Simulation summary

ZnGa2STe2Se [P1], +1.6% biaxial strain in the (100) plane by PET-MAD-S 1.6 (machine-learned potential) → V/N 27.3 Å3/atom
YPt2In [Fm-3m], in the unit cell of ScPt2In by DFT (r2SCAN) → mean nearest-neighbour distance 2.839 Å, average of the 8 shortest interatomic distances from the Y site 2.839 Å
In2GaF5 [I4mm], +2% uniaxial deformation along [110] by r2SCAN+rVV10 (remark: without LO-TO splitting) → highest-frequency Γ mode without LO–TO splitting 590 1/cm
CaPdAuGa2 [I-4m2] by SCAN → DOS within ~0.2 eV of EF 0.406 states/eV per atom
wurtzite magnesium telluride [P6_3mc] by DFT (PBEsol) (remark: without LO-TO splitting) → highest-frequency Γ mode without LO–TO splitting 260 1/cm
neodymium oxide fluoride (NdOF) [P4/nmm] by hybrid DFT (HSE06) → theoretical band gap 3.69 eV
In4NPSbAs [I-4] by SG4 → highest Γ-point phonon frequency of the simulation cell 481.9 1/cm, energy of mixing ΔE_mix (reference states: In4NPAs2 and In4NPSb2, both in space group I-4) -3.104 meV per atom
B20 nickel monosilicide by MACE-MPA-0 (machine-learned potential) → lowest optical phonon frequency at Γ (imaginary shown as negative) 138.1 1/cm
PtZn2Al [Pmmn] by r2SCAN+rVV10 → V/N 14.1 Å3/atom
AgLaO2 [R-3m] by optPBE-vdW → lowest optical phonon frequency at Γ (imaginary shown as negative) 81.45 1/cm
In3GaP3Sb [R3m], +3% uniaxial deformation along [1-100] by hybrid DFT (HSE06) → V/N 26.8 Å3/atom
Li2HOCl [P4mm] by evGW0@r2SCAN → theoretical band gap 9.04 eV
SnZnSe2 [P6_3mc] by evGW@r2SCAN → theoretical band gap 0.91 eV
HfTiSn2C4 [P3m1] by hybrid DFT (HSE06) → theoretical Eg (direct) 2.068 eV
ZrRhBi [F-43m] by DFT-LDA (remark: doubtful) → CBM effective mass 0.70 m_e
MgY3C [Pm-3m], +2% uniaxial deformation along [110] by hybrid DFT (HSE06) → DOS within ~0.2 eV of EF 0.916 states/eV per atom, strain energy per atom 3.518 meV per atom, uniaxial stress σ (positive in tension) 2.167 GPa
LaAg2GeSi [I4mm], +1.2% equibiaxial strain in (001) by HISS → theoretical band gap 0.00 eV
ZnGa2Se4 [P-42m] by PBEsol+D3(BJ) → E_f -0.58 eV/atom
SrGaAlTe2S2 [Pnc2] by mBEEF → V/N 30.3 Å3/atom
vanadium metal (V) [Pm-3n] by MEAM (force field) → V/N 14.2 Å3/atom [measured: V (Im-3m): volume = 13.88 Å³/atom (diffraction)]
Ga2Al2BP5 [R3m] by GFN1-xTB (tight binding) → lowest optical phonon frequency at Γ (imaginary shown as negative) 52.87 1/cm
Pb2LaTaO6 [R-3] by DFT-LDA (remark: doubtful) → hole effective mass (harmonic mean over directions) 0.881 m_e
Ba2Sr2CaO5 [Cm] by r2SCAN+D3(BJ) (remark: doubtful) → CBM effective mass 0.55 m_e
Cs2AgCl [R3m] by DFT (PBEsol) (remark: without LO-TO splitting) → highest-frequency Γ mode without LO–TO splitting 111 1/cm